Mo2SSe2Te, nanosheet by r²SCAN (remark: doubtful) -> VBM depth below vacuum 5.1 eV
LiNbO3-type ZnGeO3, Ge-site Ta, on 1 of 8 sublattice sites by r²SCAN -> substitutional energy -2.6 eV
CdZrF6 (space group Fm-3m, #225) by HSE -> computed smallest direct gap 8.517 eV
(100) Sc2Mn2CSi2 surface (space group I4/mmm, #139), slab thickness = 3.8 Å by GGA-PBEsol -> WF 3.9 eV
FeCoPt4Ni3 (space group Cm, #8) by GGA-PBEsol -> V/N 13 Å³/atom
La2InGe (space group Amm2, #38) by r²SCAN -> computed band gap Eg 0.0 eV
TaMoIr2 (space group P4/mmm, #123), neutral vacancy on the Ir sublattice, 32-atom supercell by r²SCAN -> N(E) within ~0.4 eV of EF 0.727 states/eV per atom
(10-10) Nb6C5N surface (space group P-31m, #162), slab thickness = 4.6 Å by r²SCAN -> E_surf 3.4 J/m^2
(010) OsBiSe surface (space group P21/c, #14), slab thickness = 16.0 Å by HISS -> computed band gap Eg 0.5 eV
MgV2Cl6 (space group C2/m, #12), nanosheet, 2-layer stack by HSE06+D3(BJ) (remark: not the ground state) -> largest on-site spin moment 2.643 μ_B
Ni3Au2CuSn2 (space group Pm), neutral Au vacancy (next to 2 Au, 6 Ni and 4 Sn), 32-atom cell, from the pure elements by GGA-PBEsol -> energy of formation 0.3 eV
Pd13Te3 (space group Fd-3m, #227) by r2SCAN+SOC -> N(E) within ~0.4 eV of EF 0.585 states/eV per atom
Fe3Al2Si3 (space group P-1, #2), Fe-site Hf (12-fold site), on 1 of 12 sublattice sites by HSE -> computed maximum gap around the Fermi energy 0.471 eV, computed occupied-unoccupied gap 0.471 eV; vs experimental value: undoped Fe3Al2Si3 (P-1): band gap 0.18 eV (polycrystal, Arrhenius plot of resistivity)
Sr3Mg2 (space group P4/mbm), Zr substituting for Sr (4-fold site), 1 in 18 by r²SCAN (remark: doubtful) -> substitutional energy 2.2 eV
SrNiCuZn (space group R3m, #160), Ni-site Pt, on 1 of 8 sublattice sites by HSE -> N(E) within ~0.4 eV of EF 0.366 states/eV per atom
Ra2TeH2 (space group I4/mmm) by HSEsol -> computed smallest direct gap 2.438 eV
ordered Ge0.2Si0.8 (space group I41/amd, #141), Ge-site P, on 1 of 10 sublattice sites by HSE (remark: doubtful: it includes the strain energy of another functional's geometry) -> substitutional energy 0.5 eV
SrPt2ZnIn (space group I-4m2), Hg substituting for Zn, 1 in 5 by MACE-MPA-0 (machine-learned potential) -> substitutional energy 0.5 eV
KCdN3O6 (space group R3, #146), K-site Sr, on 1 of 4 sublattice sites by r²SCAN -> a 7.522 Å, lattice constant c 9.047 Å, ⟨d⟩ from the doped site to its 12 NNs 2.987 Å, ΔV_atom/V_atom -1.558 %
ZnAs2 (space group P43212) by r²SCAN -> formation energy -0.2 eV/atom; vs experimental value: ZnAs2 (P21/c): formation enthalpy -7.6 kcal/mol (298 K)
(10-10) HgBi2 surface (space group P-3m1, #164), slab thickness = 3.9 Å by GGA-PBEsol -> E_surf 0.3 J/m^2
Mo3Ir (space group Pm-3n, #223), Ir-site Hf, on 1 of 8 sublattice sites by GAM -> N(E) within ~0.4 eV of EF 1.046 states/eV per atom
Hf10NiPd (space group C2/m, #12) by SevenNet-0 (machine-learned potential) (remark: doubtful: it relaxed to a cell whose proportions differ from the given one's by over 8%) -> S-wave velocity of the polycrystalline material 1.139 km s⁻¹, elastic Debye temperature θD 140.3 K
BC8 Si, substitutional Cd, on 1 of 64 sublattice sites by GGA-PBEsol -> substitutional energy 1.1 eV
Y2Cu4AlGe3 (space group C222, #21), Ge-site Zn (5-fold site), on 1 of 9 sublattice sites by HSE -> substitutional energy 1.1 eV
SnSi5CGe5 (space group Pmm2, #25) by r²SCAN -> N(E) within ~0.4 eV of EF 0.103 states/eV per atom
Nb4Ru5Co (space group C2/m, #12) by GGA-PBEsol -> V/N 15 Å³/atom
Zr2TiTe6 (space group C2/m) by LDA (remark: doubtful: it includes the strain energy of another functional's geometry) -> formation energy -0.8 eV/atom
Cs3GaF6 (space group R-3, #148), F-site S, on 1 of 24 sublattice sites by r²SCAN -> computed maximum gap around the Fermi energy 3.786 eV, computed occupied-unoccupied gap 1.093 eV
(110) Cu2CdSiS2Se2 surface (space group Fmm2, #42), slab thickness = 8.3 Å by r²SCAN -> VBM depth below vacuum 5.6 eV
Y2Pt3ZnGa4 (space group C222, #21) by MS-PBEl -> N(E) within ~0.4 eV of EF 0.488 states/eV per atom
(110) Sr2In3Bi2 surface (space group C2/m, #12), slab thickness = 4.7 Å by GGA-PBEsol (remark: doubtful) -> N(E) within ~0.2 eV of EF 0.441 states/eV per atom